Calculated properties

crystal & space group & case & method & remark & result & lab value \\
\hline
monoclinic SnPt$_2$MoS$_8$ & Cm, #8 & - & rVV10 & doubtful: the average over energy may be far from the value at the Fermi level itself, and can even change the other way & density of states N(E) averaged over approximately E$_F$ ± 0.4 eV 0.320 states/eV per atom & - \\
hcp Re & - & - & GGA-PBEsol & doubtful & mean Fermi velocity ⟨v$_F$⟩ 5.164 10⁵ m/s & - \\
FeNiCdZn & Pmm2 & - & GGA-PBE & - & magnetic moment 0.7 μB/atom & - \\
HfCrN2 & P4/mmm & - & GGA-PBEsol & - & magnetic moment 0.7 μB/atom & - \\
trigonal Zn$_2$SSe & P3m1, #156 & +1% biaxial strain in the (0001) plane & GGA-PBE & - & cell length a 3.985 Å; unit-cell edge length c 6.444 Å; density 4.530 g/cm3; mean NN distance 2.399 Å; minimum distance from Se to its nearest neighbors 2.462 Å; longest Se–neighbour distance in the first coordination sphere 2.489 Å & - \\
monoclinic SnCdSSe & Pm, #6 & - & LDA & - & density of states N(E) averaged over approximately E$_F$ ± 0.2 eV 0.096 states/eV per atom & - \\
orthorhombic Ga$_3$PAsBi & Imm2, #44 & on the lattice of In3PAsBi & GGA-PBE & - & computed energy gap 0.0 eV & - \\
Th3Ge2 & P4/mbm & - & SevenNet-l3i5 (machine-learned potential) & - & atomic volume 27 A^3/atom & volume = 26.51 Å³/atom (diffraction) \\
VSn2S6 & P-3m1 & -1.5% uniaxial strain along [0001] & r²SCAN+rVV10 & - & density of states N(E) averaged over approximately E$_F$ ± 0.2 eV 0.293 states/eV per atom; DOS spin polarization near E$_F$ 94.53 %; maximum spin magnetic moment on a single atom 1.415 Bohr magnetons & - \\
Pb2TeS & P4/mmm & - & SCAN & - & wavenumber of the lowest-lying optical phonon at the Brillouin zone centre (negative if imaginary) -128.4 cm⁻¹ & - \\
rhombohedral InCo$_3$BiS$_2$ & R$\bar{3}$m, #166 & - & MACE-MPA-0 (machine-learned potential) & without LO-TO splitting & top zone-centre optical mode 355 cm⁻¹ & - \\
trigonal TaMoS$_2$Se$_2$ & P3m1, #156 & -0.75% biaxial strain in the (0001) plane & PBE+D3(BJ) & - & out-of-plane strain normal to (0001) 0.184 % & - \\
TiNb2Mo3Co7 & R3m & - & GGA-PBEsol & - & density 9.492 g/cm3; mean NN distance 2.455 Å; cell length a 4.735 Å; unit-cell edge length c 25.24 Å; average Ti-site bond length (16 nearest neighbors) 2.765 Å & - \\
NaAgH2O2 & Pm & - & GGA-PBE & - & density of states N(E) averaged over approximately E$_F$ ± 0.2 eV 0.039 states/eV per atom & - \\
hexagonal TaSiC$_2$ & P6$_3$mc, #186 & - & PET-MAD-S 1.6 (machine-learned potential) & - & C$_{44}$ 79.09 GPa; Poisson's ratio (Voigt–Reuss–Hill average) 0.275; longitudinal acoustic velocity (polycrystalline average) 6.690 km s⁻¹; transverse sound velocity v$_t$ of the polycrystalline aggregate 3.727 km s⁻¹; Debye temperature Θ$_D$ from the average sound velocity 536.2 K & - \\
CuPt-ordered GaAlAs$_2$ & R3m, #160 & - & GFN1-xTB (tight binding) & - & atomic volume 23 A^3/atom & - \\